{"formula": "BaCaRu₃O₁₀", "sg": "Cm", "xc": "GAM", "remark": "doubtful: it includes the strain energy of another functional's geometry", "ΔEf [eV per atom]": -1.11}
{"formula": "Zr₂TiPtS₈", "sg": "P2/m", "xc": "r2SCAN+D3(BJ)", "ΔEf [eV per atom]": -1.39}
{"formula": "Ag₄Si₂SeSTe₄", "sg": "Cm", "xc": "PET-MAD-S 1.6 (machine-learned potential)", "ΔEf [eV per atom]": -0.17}
{"formula": "La₂Rh₅B₄", "sg": "Fmmm", "xc": "HSE06", "remark": "doubtful: it includes the strain energy of another functional's geometry", "ΔEf [eV per atom]": -0.88}
{"formula": "Ta2CrSe6", "sg": "C2/m", "xc": "rVV10", "ΔEf [eV per atom]": -0.64}
{"formula": "PtPdTe2Se2", "sg": "P21/c", "xc": "LDA", "remark": "doubtful: it includes the strain energy of another functional's geometry", "ΔEf [eV per atom]": -0.19}
{"formula": "MgIr₂Sn₂", "sg": "P3̄m1", "xc": "TM", "remark": "doubtful: it includes the strain energy of another functional's geometry", "ΔEf [eV per atom]": -0.34}
{"formula": "AuCu3", "sg": "Pmmm", "xc": "r2SCAN+rVV10+SOC", "remark": "doubtful: it includes the strain energy of another functional's geometry", "ΔEf [eV per atom]": -0.02, "experimental value": "AuCu3 (Pm-3m): formation enthalpy -28.45 kJ/mol (quoted from Orr)"}
{"formula": "La2CoAg", "sg": "P21/m", "xc": "MACE-MPA-0 (machine-learned potential)", "ΔEf [eV per atom]": -0.20}
{"formula": "Ba₂CuO₄", "sg": "I4/mmm", "xc": "rev-vdW-DF2", "remark": "doubtful: it includes the strain energy of another functional's geometry", "ΔEf [eV per atom]": -1.98}
{"formula": "SrLa₂Ag", "sg": "P4mm", "xc": "PET-OMAD-S (machine-learned potential)", "remark": "doubtful: it relaxed to a cell whose proportions differ from the given one's by over 8%", "ΔEf [eV per atom]": -0.13}
{"formula": "InGaAl4Se6", "sg": "Cm", "xc": "PBEsol", "remark": "doubtful: it includes the strain energy of another functional's geometry", "ΔEf [eV per atom]": -0.61}